Simulation summary

HfNbTi2Si4 [Pmmm], +1.5% biaxial strain in the (100) plane / GGA-PBEsol / volume 16 A^3/atom
rock-salt lithium chloride / r²SCAN / volume 17 A^3/atom [expt.: volume 17.00 Å³/atom (diffraction)]
Fe2Co [Fmmm], under biaxial strain of -0.75% in the (010) plane / DFT-LDA / density of states N(E) averaged over approximately EF ± 0.2 eV 0.649 states/eV per atom / average Fermi velocity 4.039 10⁵ m/s / electron spin polarization in an energy window around EF -42.50 % / largest on-site spin moment 2.544 μ_B
body-centered cubic titanium / GGA-PBEsol / mass density 4.811 g/cm³ / nearest-neighbor distance averaged over all atoms 2.779 angstrom / a-axis lattice constant 3.209 angstrom / shortest interatomic distance involving Ti 2.779 angstrom [expt.: density 4.32 g/cm³ (β, bcc, high-temperature phase, actual measurement temperature unclear), a = 3.32 Å (bcc)]
WSSe [R3m], under biaxial strain of +0.75% in the (0001) plane / SevenNet-l3i5+D3(BJ) (machine-learned potential) / lowest optical phonon frequency at Γ (imaginary shown as negative) 162.8 1/cm
Hf3Nb2Se8Te2 [P3m1], on the lattice of Hf3V2Se8Te2 / PBE+D3(BJ) / nearest-neighbor distance averaged over all atoms 2.659 angstrom / mean Nb-site bond distance (CN = 6) 2.624 angstrom
NaCl-type sodium bromide, under biaxial strain of +2.4% in the (001) plane / r2SCAN+rVV10 / lowest optical phonon frequency at Γ (imaginary shown as negative) 102.1 1/cm
HfTiB4 [P6/mmm], uniaxially strained by +1.2% along [0001] / MACE-MPA-0 (machine-learned potential) (remark: without LO-TO splitting) / highest Γ-point phonon frequency 789 1/cm
NiCuIn2 [P2/m], cell parameters taken from NiAuIn2 / GGA-PBEsol / density of states N(E) averaged over approximately EF ± 0.4 eV 0.419 states/eV per atom
Ba2SrTi3O9 [Pmm2], uniaxially strained by -1% along [100] / r²SCAN / elastic strain energy 1.028 meV/atom / σ (uniaxial, tension positive) -2.528 GPa
PbZn3S4 [R3m] / r²SCAN / directionally averaged hole effective mass (harmonic mean) 0.973 m_0
Y2MgP2Br2 [R3m] / GGA-PBE / electron effective mass m* 0.38 m_0
antimony selenide iodide [Pnma], uniaxially strained by +1% along [100] / PBE+D3(BJ) / a-axis lattice constant 8.714 angstrom / b lattice parameter 4.107 angstrom / length of lattice vector c 10.35 angstrom / mass density 5.876 g/cm³ / nearest-neighbor distance averaged over all atoms 2.817 angstrom / shortest bond length from I to its first coordination sphere 3.150 angstrom [expt.: SbSeI (Pnma): a = 8.708, b = 4.131, c = 10.422 Å (on the paper's own axes); unstrained SbSeI (Pnma): density 5.8 g/cm³ (single crystal)]
MgZnO2 [R-3m], biaxially strained by +2.4% in the (0001) plane, cell otherwise fixed / HSE06@PBE / calculated smallest valence-to-conduction band gap at the same k-point 4.405 eV [expt.: MgZnO2 (alloy, P63mc): band gap 4.5 eV (film)]
Ge2CO2 [I-4m2], biaxially strained by +1% in the (001) plane, cell otherwise fixed / PBE+D3 (remark: without LO-TO splitting) / highest Γ-point phonon frequency 749 1/cm
Ru3Ir [Pmm2], under biaxial strain of -0.75% in the (010) plane / r²SCAN / density of states N(E) averaged over approximately EF ± 0.2 eV 0.782 states/eV per atom / average Fermi velocity 6.043 10⁵ m/s / elastic strain energy 3.814 meV/atom / direction-averaged in-plane stress σip (positive for tension) -5.832 GPa
TiSi2O6 [C222], at 2 gigapascals / MACE-MPA-0 (machine-learned potential) / lowest optical phonon frequency at Γ (imaginary shown as negative) -82.22 1/cm
body-centered cubic metallic silver / SCAN / density of states N(E) averaged over approximately EF ± 0.2 eV 0.271 states/eV per atom / average Fermi velocity 14.34 10⁵ m/s / elastic tensor component C11 127.5 GPa / elastic tensor component C12 142.1 GPa / elastic tensor component C44 76.79 GPa
cubic BaTiO3 [Pm-3m], -1.2% biaxial strain in the (111) plane / PBE+U / calculated energy band gap 2.0 eV [expt.: unstrained BaTiO3 (Pm-3m): band gap 3.41 eV (thermal gap from high-temperature equilibrium conductivity (above 600 C), conductivity minimum vs PO2)]
Mg2ZnO3 [P-3m1], +1% biaxial strain in the (0001) plane / GW (G0W0 from PBE) / calculated smallest valence-to-conduction band gap at the same k-point 5.515 eV
MnHgSe2 [Cm] / r2SCAN+rVV10 / largest on-site spin moment 4.282 μ_B
Ce2SbBi [R-3m] / PET-OMat-S (machine-learned potential) / GH 22.18 GPa / VRH Young's modulus 58.82 GPa / elastic tensor component C11 84.69 GPa / elastic tensor component C12 37.92 GPa / elastic tensor component C13 47.36 GPa / elastic tensor component C33 73.07 GPa
aluminium antimonide / PBE+D3 / volume 30 A^3/atom [expt.: volume 28.86 Å³/atom (diffraction)]
Li3Cd [Fm-3m] / GGA-PBEsol / mass density 3.102 g/cm³ / nearest-neighbor distance averaged over all atoms 2.851 angstrom / a-axis lattice constant 6.583 angstrom / mean Cd-site bond distance (CN = 8) 2.851 angstrom
orthorhombic silicon(IV) sulfide, -2.25% [010] uniaxial strain, lateral dimensions fixed / PBE+D3(BJ) / electron effective mass m* 0.90 m_0
CuAl2-type AgIn2, under biaxial strain of +1.2% in the (100) plane / MACE-MPA-0 (machine-learned potential) / volume 23 A^3/atom [expt.: unstrained AgIn2 (I4/mcm): volume 22.17 Å³/atom (diffraction)]
rock-salt lanthanum monosulphide / GGA-PBE (remark: without LO-TO splitting) / highest Γ-point phonon frequency 252 1/cm
HfZrW2Cr2 [Imm2], uniaxially strained by +0.8% along [010] / GGA-PBEsol / density of states N(E) averaged over approximately EF ± 0.2 eV 0.537 states/eV per atom / elastic strain energy 0.793 meV/atom / σ (uniaxial, tension positive) 1.995 GPa
Mn3InSn [Pnma] / GGA-PBE / E_f 0.2 eV atom⁻¹
PbZn2PSb [P4mm], on the lattice of PbZn2PAs / GGA-PBE / nearest-neighbor distance averaged over all atoms 2.684 angstrom / mean Sb-site bond distance (CN = 4) 2.627 angstrom
TlIn2P3 [I-4m2] / DFT-LDA (remark: doubtful) / GH 28.82 GPa / VRH Young's modulus 75.45 GPa / elastic tensor component C11 110.4 GPa / elastic tensor component C12 35.13 GPa / elastic tensor component C13 52.89 GPa / elastic tensor component C33 90.74 GPa
MnAu [Pm-3m], uniaxially strained by -0.5% along [001] / vdW-DF / density of states N(E) averaged over approximately EF ± 0.4 eV 0.623 states/eV per atom / largest on-site spin moment 4.196 μ_B / elastic strain energy 0.054 meV/atom / σ (uniaxial, tension positive) -0.157 GPa [expt.: unstrained MnAu (body-centred tetragonal, c/a < 1, P4/mmm): ordered moment 4.2 μB (for Mn)]